GdYBi22Cu8O48 (C2) was studied in r²SCAN+U, where its rigidity modulus equals 32 GPa and its modulus of elasticity in tension equals 83 GPa.

strontium indium oxide (Fd-3m) was studied in r2SCAN, where its rigidity modulus equals 31 GPa and its modulus of elasticity in tension equals 86 GPa.

TiVN2 (R-3m) was studied in r2SCAN, where its rigidity modulus equals 192 GPa and its modulus of elasticity in tension equals 467 GPa.

Within r2SCAN, SrCaBN2Cl (P21/m) is found to have a rigidity modulus of 21 GPa and a modulus of elasticity in tension of 55 GPa.

Within r2SCAN, Ti8N7 (Fm-3m) is found to have a rigidity modulus of 151 GPa and a modulus of elasticity in tension of 381 GPa.

Ba2Cu4AlSi (P-3m1) was studied in r2SCAN, where its rigidity modulus equals 23 GPa and its modulus of elasticity in tension equals 61 GPa.

Within r²SCAN+rVV10, NiPdTe2Se2 (Pm) is found to have a rigidity modulus of 28 GPa and a modulus of elasticity in tension of 74 GPa.

CuPS (Pnma) was studied in r2SCAN, where its rigidity modulus equals 44 GPa and its modulus of elasticity in tension equals 113 GPa.

Experiment gives MoN (P63mc) a shear modulus of 190 GPa (ultrasonic sound velocities). Within r2SCAN, molybdenum mononitride (Pnma) is found to have a rigidity modulus of 223 GPa and a modulus of elasticity in tension of 552 GPa.

Ca2Sn3GeP4 (R-3m) was studied in r2SCAN, where its rigidity modulus equals 37 GPa and its modulus of elasticity in tension equals 89 GPa.

Within r2SCAN, GaRh3O6 (R3) is found to have a rigidity modulus of 104 GPa and a modulus of elasticity in tension of 273 GPa.

LiInN (P-6m2) was studied in r2SCAN, where its rigidity modulus equals 53 GPa and its modulus of elasticity in tension equals 131 GPa.

Within r2SCAN, Zr2CO (P63/mmc) is found to have a rigidity modulus of 126 GPa and a modulus of elasticity in tension of 315 GPa.

HfZrFe2Ru2Si2 (P-4m2) was studied in r2SCAN, where its rigidity modulus equals 116 GPa and its modulus of elasticity in tension equals 299 GPa.

Within r2SCAN, HfZr2N4 (Cmcm) is found to have a rigidity modulus of 119 GPa and a modulus of elasticity in tension of 305 GPa.

Within r2SCAN, Si4Te5Se3 (I-4c2) is found to have a rigidity modulus of 8 GPa and a modulus of elasticity in tension of 20 GPa.

In2V3Cl8 (P63/mmc) was studied in r²SCAN+rVV10, where its rigidity modulus equals 11 GPa and its modulus of elasticity in tension equals 28 GPa.

ScZrPd (P4/nmm) was studied in r2SCAN, where its rigidity modulus equals 43 GPa and its modulus of elasticity in tension equals 114 GPa.

Within r2SCAN, Y2Zr5O13 (P1) is found to have a rigidity modulus of 87 GPa and a modulus of elasticity in tension of 229 GPa.

Within r2SCAN, NaCdAlP2 (P2/m) is found to have a rigidity modulus of 29 GPa and a modulus of elasticity in tension of 72 GPa.

Within r2SCAN, LaZrAs (P4/nmm) is found to have a rigidity modulus of 44 GPa and a modulus of elasticity in tension of 110 GPa.

Within r2SCAN, Ta3WSi2 (Fmm2) is found to have a rigidity modulus of 118 GPa and a modulus of elasticity in tension of 304 GPa.

Within r²SCAN+rVV10, Y2CdSe4 (Pnma) is found to have a rigidity modulus of 23 GPa and a modulus of elasticity in tension of 60 GPa.

Within r2SCAN, CaCoN (P4/mmm) is found to have a rigidity modulus of 61 GPa and a modulus of elasticity in tension of 153 GPa.